DFT results

AlInRh$_2$Fe$_2$Ti$_2$ [P-4m2]
functional: PET-OMat-S (machine-learned potential)
Hill shear modulus: 94.41 GPa
modulus of elasticity (Hill average): 240.4 GPa
elastic constant C$_{11}$: 301.9 GPa
elastic constant C$_{12}$: 109.2 GPa
elastic constant C$_{13}$: 119.7 GPa
elastic constant C$_{33}$: 289.7 GPa

Y3Se2 [R-3m]
functional: LAK
electronic density of states near the Fermi level (within about 0.2 eV): 0.779 states/eV per atom

Pt4Au2InGa [P4/mmm]
functional: PET-MAD-S 1.6 (machine-learned potential)
remark: without LO-TO splitting
highest Γ-point phonon frequency: 221 cm^-1

Ga$_2$Au$_2$Sr [P4/nmm], at 3 GPa
functional: HSEsol+SOC
volume per atom: 20 Å³ per atom

Rb2CoF6 [Fm-3m]
functional: DFT (r2SCAN)
density: 3.784 g cm⁻³
mean nearest-neighbour (NN) spacing: 2.107 Å
cell length a: 8.451 Å
average distance from the Rb site to its 12 nearest neighbors: 2.999 Å
observed: a = 8.46 Å (diffraction)

Ga$_6$Ti$_5$ [Cmmm]
functional: BEEF-vdW
electronic density of states near the Fermi level (within about 0.4 eV): 0.692 states/eV per atom

Ti2Ta2Nb2C3 [C2/m], +1.5% biaxial strain in the (001) plane, other dimensions held
functional: DFT-PBEsol
electronic density of states near the Fermi level (within about 0.2 eV): 0.505 states/eV per atom
ΔE vs. the undeformed cell: 9.642 meV/atom
average in-plane stress (tensile positive): 7.503 GPa

C12H10O2 [P21/c]
functional: HSE06+D3
cell length a: 9.053 Å
cell length b: 5.920 Å
cell length c: 9.439 Å
density: 1.276 g cm⁻³
mean nearest-neighbour (NN) spacing: 1.163 Å
conventional unit-cell parameter β: 106.7 deg

Li$_2$SiO$_3$ [Cmc2$_1$]
functional: DFT-PBEsol
remark: without LO-TO splitting
highest Γ-point phonon frequency: 1013 cm^-1

In$_2$B$_3$As$_3$Sb$_2$ [Imm2]
functional: SG4
calculated electronic band gap: 0.0 eV

BiTe [Fm-3m], +0.75% biaxial strain in the (001) plane
functional: DFT-PBEsol
electronic density of states near the Fermi level (within about 0.2 eV): 0.772 states/eV per atom
⟨v$_F$⟩: 11.97 10⁵ m/s
ΔE vs. the undeformed cell: 1.536 meV/atom
average in-plane stress (tensile positive): 1.034 GPa

CuPt-ordered Ga2PAs [R3m], at 0.5 GPa
functional: DFT-PBEsol
electron effective mass: 0.09 m₀

TaNbAu8 [P4/m]
functional: DFT (r2SCAN)
density: 17.70 g cm⁻³
mean nearest-neighbour (NN) spacing: 2.835 Å
cell length a: 6.408 Å
cell length c: 4.227 Å
average distance from the Nb site to its 12 nearest neighbors: 2.902 Å

HfBi$_2$BaO$_6$ [R3]
functional: SCAN
ΔH$_f$: -2.4 eV atom⁻¹

GaCl3 [P21/c], at 8 GPa
functional: GLLB-SC
electron effective mass: 0.69 m₀

Zn$_5$Cd$_2$S$_5$Se$_2$ [R3m]
functional: PET-OMat-S (machine-learned potential)
volume per atom: 23 Å³ per atom